Calculated properties

Calculations on hexagonal boron nitride (+3% uniaxial strain along [1-100]) with r2SCAN+rVV10 yield a volume of 9.1 Å³/atom. In experiments on unstrained BN (P63/mmc), the volume is 9.04 Å³/atom (diffraction).